## Ta5W4 in #139
PBEsol results
average volume per atom: 17 Å³ per atom

## BaYCuSe3 in P21/m
r2SCAN results
average volume per atom: 27 Å³ per atom

## Ta2WPt in Ama2
PBEsol results
average volume per atom: 16 Å³ per atom

## CuAgCdGeS2Se2 in C2
r2SCAN results
average volume per atom: 23 Å³ per atom

## Ni2Cu3 in #12
r2SCAN results
average volume per atom: 11 Å³ per atom

## Rb3KIn4Sb4H4 in R3m
HSE06 results
average volume per atom: 31 Å³ per atom

## BaLa2Co in R3m
r2SCAN results
average volume per atom: 37 Å³ per atom

## PtNiCu2 in #99
HSE06 results
remark: doubtful
average volume per atom: 13 Å³ per atom

## BaSr2Te2S in C2/c
GAM results
average volume per atom: 38 Å³ per atom

## Y2ScAg3S6 in #157
PBEsol results
average volume per atom: 22 Å³ per atom

## GeGaBiS in #156
r²SCAN+D3(BJ) results
average volume per atom: 27 Å³ per atom

## GaBN2 in P3m1
PET-OMat-S (machine-learned potential) results
average volume per atom: 9 Å³ per atom

## ZnWO4 in #14
PET-OMat-S (machine-learned potential) results
average volume per atom: 12 Å³ per atom
expt.: ZnWO4 (P2/c): volume 11.07 Å³/atom (293 K, diffraction)

## ordered Mg0.5Cd2.5La4Ge in #139
PET-OMAD-S (machine-learned potential) results
average volume per atom: 28 Å³ per atom

## Pb2CN2BrCl in Cm
PET-OMAD-S (machine-learned potential) results
average volume per atom: 22 Å³ per atom

## Sc2O3 in #167
LDA results
average volume per atom: 11 Å³ per atom
expt.: Sc2O3 (Ia-3): volume 11.92 Å³/atom (diffraction)

## Y2Co2In in #127
PET-OMat-S (machine-learned potential) results
average volume per atom: 20 Å³ per atom

## ordered LaAl0.25Ga0.75 in #12
PBEsol results
average volume per atom: 24 Å³ per atom

## Hf6InN in #148
PET-OMat-S (machine-learned potential) results
average volume per atom: 20 Å³ per atom

## CoCuAl2 in #67
WC results
average volume per atom: 12 Å³ per atom

## SrPd2ZnAl in #119
r2SCAN results
average volume per atom: 20 Å³ per atom

## Ti4Ge2AlPb in #10
PBEsol results
average volume per atom: 18 Å³ per atom

## ordered NaInAs0.75P0.25 in #1
HSE06 results
average volume per atom: 27 Å³ per atom

## CaAg2GeS4 in #23
PBEsol results
average volume per atom: 21 Å³ per atom